First-principles data

Mg2Hg2ZnTe5 (I-4m2) by DFT-PBEsol → directionally averaged hole effective mass (harmonic mean) 0.164 m0
Ga₅In₂PSb₆ (R3m, no. 160), uniaxial ε_[0001] = +3.6%, ε_⊥ = 0 by CHGNet 0.3.0+D3(BJ) (machine-learned potential) (remark: doubtful: it relaxed to a cell whose proportions differ from the given one's by over 8%) → strain energy per atom 8.917 meV/atom, σ_uniaxial (tensile > 0) 2.598 GPa
Au₃Mn₂ (I4/mmm, no. 139) by DFT (LDA) → atomic volume 15.5 Å3/atom
GeNi₂PtSc₄ (R-3m, no. 166) by DFT-r2SCAN → density of states N(E) averaged over approximately E_F ± 0.2 eV 0.636 states/eV per atom, Voigt–Reuss–Hill shear modulus 41.03 GPa, modulus of elasticity (Hill average) 110.4 GPa, C11 179.2 GPa, C12 95.96 GPa, C13 81.75 GPa
GaGeSbSe (P3m1, no. 156) by PET-OMat-S+D3(BJ) (machine-learned potential) → atomic volume 26.5 Å3/atom
B₂PbSe₆Sr (R-3, no. 148) by BEEF-vdW → density of states N(E) averaged over approximately E_F ± 0.2 eV 0.448 states/eV per atom
AuCu₃ (I4/mmm, no. 139) by DFT-r2SCAN → density of states N(E) averaged over approximately E_F ± 0.2 eV 0.275 states/eV per atom, avg. Fermi velocity v_F 10.87 10⁵ m/s
C₂Hf₃N₃Ti₂ (R3m, no. 160) by DFT-PBEsol → density of states N(E) averaged over approximately E_F ± 0.2 eV 0.264 states/eV per atom
Ge₆S₂Se₅Sn (C2/m, no. 12) by DFT-PBEsol → formation energy per atom -0.28 eV per atom
Ga₂Mg₂O₅ (P6₃/mmc, no. 194) by DFT-r2SCAN → density 4.537 g/cc, average nearest-neighbor distance 1.946 Å, a-axis length 3.211 Å, c-axis length 21.97 Å, first-shell ⟨d⟩ at the Ga site 2.003 Å
BaSe₃Ti (P3m1, no. 156), shear strain of +1.5% between the [0001] and [11-20] directions by DFT-PBEsol → average nearest-neighbor distance 2.688 Å, shortest Ba–X distance (X in the first shell) 3.121 Å, distance from Ba to its farthest first-shell neighbor 3.380 Å
C₂Ge₃Hf₂Si₃ (R3m, no. 160) by DFT-PBEsol → density of states N(E) averaged over approximately E_F ± 0.2 eV 0.480 states/eV per atom
C₁₄H₁₄PtO₁₆ (P-1, no. 2) by DFT-HSE06 (remark: doubtful) → directionally averaged hole effective mass (harmonic mean) 4.803 m0
rock-salt AsIn by DFT-r2SCAN → density 6.859 g/cc, average nearest-neighbor distance 2.843 Å, a-axis length 5.685 Å, average of the 6 shortest interatomic distances from the As site 2.843 Å; vs experiment: AsIn (F-43m): density = 5.66 g/cm³ (300 K)
C6H6In2F2O4 (P-1), at 1 GPa by mTASK → calculated E_g^dir 4.409 eV
Cr2TaMoC4 (P2/m) by r2SCAN+rVV10 → net magnetization 0.49 μB per atom
Pb₂S₃SeSn₂ (Cmmm, no. 65), [001] axis strained uniaxially by +1% by r2SCAN+rVV10+SOC → strain energy per atom 0.514 meV/atom, σ_uniaxial (tensile > 0) 0.595 GPa
BiTeF (P3m1) by rev-vdW-DF2 → wavenumber of the lowest-lying optical phonon at the Brillouin zone centre (negative if imaginary) 82.71 cm⁻¹, photon energy at which the absorption coefficient reaches 10 μm⁻¹ 1.866 eV, reflectance at 589 nm 44.61 %, real refractive index (589 nm) 4.684, extinction coefficient κ (λ = 589 nm) 1.232, real refractive index (193 nm) 1.043
Al2Si2O7 (Fd-3m) by DFT-PBEsol → Voigt–Reuss–Hill shear modulus 98.19 GPa, modulus of elasticity (Hill average) 262.5 GPa, C11 595.0 GPa, C12 104.5 GPa, C44 47.33 GPa
HfNb6C2N5 (Imm2), at 12 GPa by DFT-r2SCAN → distance from C to its farthest first-shell neighbor 2.210 Å, relative volume variation -3.630 %
Al₆BN₈Y (P3m1, no. 156) by TASK → calculated electronic band gap 3.75 eV
SiZn₈ (I4/mmm, no. 139) by DFT-r2SCAN → density 6.999 g/cc, average nearest-neighbor distance 2.724 Å, a-axis length 8.251 Å, c-axis length 3.842 Å, average of the 12 shortest interatomic distances from the Zn site 2.738 Å
B₁₂Np (Fm-3m, no. 225) by DFT-HSE06 → density of states N(E) averaged over approximately E_F ± 0.4 eV 0.096 states/eV per atom, spin polarization ratio near the Fermi energy -9.23 %, maximum local spin moment 2.953 μ_B
CO₂-III, at p = 2 GPa by PBEsol+D3 → CBM effective mass 1.36 m0
Co₃FeSi₂ (Cm, no. 8), Cm atomic arrangement with 38% mixed pairs by PBEsol+DMFT → highest long-lived on-site d-electron moment in the paramagnetic (PM) phase 2.265 μ_B, largest instantaneous d-electron local moment 2.540 μ_B
B1 AlN, [001] axis strained uniaxially by +0.75% by r2SCANh → calculated E_g^dir 7.312 eV; vs experiment: AlN (F-43m): smallest direct gap = 5.93 eV (film, spectroscopic ellipsometry)
CoPd₂Sb₈ (P-1, no. 2) by DFT (LDA) → density of states N(E) averaged over approximately E_F ± 0.4 eV 0.432 states/eV per atom
Fe₂K₆O₅ (Cm, no. 8) by DFT-PBEsol (remark: doubtful) → CBM effective mass 1.84 m0
Ag₅Pd₄ (C2/m, no. 12), (001) plane strained biaxially by +1.5% by LDA (VWN) → density of states N(E) averaged over approximately E_F ± 0.2 eV 0.394 states/eV per atom
AlGaInSb₃ (Cm, no. 8) by DFT-HSE06 → calculated electronic band gap 0.00 eV
C10F4N4S4 (P21/c) by PET-MAD-S 1.6+D3(BJ) (machine-learned potential) (remark: without LO-TO splitting) → ω_max(Γ) 1582 cm⁻¹
Co₃Ti₂Zr (P4/mmm, no. 123) by MACE-MPA-0 (machine-learned potential) → Voigt–Reuss–Hill shear modulus 44.35 GPa, modulus of elasticity (Hill average) 121.2 GPa, C11 211.6 GPa, C12 121.8 GPa, C13 109.5 GPa, C33 258.3 GPa